Computed values

At the DFT (r2SCAN) level, P3N5 (space group P21/c) shows an E_form of -0.4 eV atom⁻¹. Experiment gives P3N5 (phase not stated) a formation enthalpy of -71.4 kcal/mol (relative to white phosphorus).

At the r2SCAN+rVV10 level, CuAu2GeP2 (space group R-3m) shows an E_form of 0.1 eV atom⁻¹.

According to r2SCAN+rVV10, AsIn2Sb (space group P-4m2, tetragonal) has an E_form of -0.3 eV atom⁻¹.

At the r2SCAN+rVV10 level, GeNi2Te5 (space group R-3m, rhombohedral) shows an E_form of -0.2 eV atom⁻¹.

According to DFT (r2SCAN), Si2Y5 (space group C2/m, monoclinic) (NSP calculation) has an E_form of -0.5 eV atom⁻¹.

According to DFT (r2SCAN), Co2Ge5Mn3 (space group P3m1, trigonal) has an E_form of -0.1 eV atom⁻¹.

At the DFT (r2SCAN) level, LaMgN3Ti (space group Imm2, orthorhombic) shows an E_form of -1.5 eV atom⁻¹.

According to DFT (r2SCAN), IrS3Y (space group Pnma, orthorhombic) has an E_form of -1.4 eV atom⁻¹.

At the DFT (r2SCAN) level, La2O4Si (space group P1, triclinic) shows an E_form of -3.3 eV atom⁻¹.

According to r2SCAN+rVV10, Co3Bi (space group Pmna) has an E_form of 0.1 eV atom⁻¹.

At the r2SCAN+rVV10 level, AgAs3Th4 (space group Pm-3m, cubic) shows an E_form of -1.1 eV atom⁻¹.

According to r2SCAN+rVV10, CuInXeBr4 (space group R3c) has an E_form of -0.6 eV atom⁻¹.

At the DFT (r2SCAN) level, Al3Ti2V11 (space group Pm-3m, cubic) shows an E_form of -0.2 eV atom⁻¹.

According to DFT (r2SCAN), CoHf2P4Sr (space group P2_1/m, monoclinic) has an E_form of -1.0 eV atom⁻¹.

According to r2SCAN+U, rhombohedral copper(I) ferrite has an E_form of -1.3 eV atom⁻¹. Measurements on it find a formation enthalpy of -512.9 kJ/mol (298 K, Kubaschewski's thermochemical tables).

According to DFT (r2SCAN), Ba3La2Sb4 (space group R3, rhombohedral) has an E_form of -1.3 eV atom⁻¹.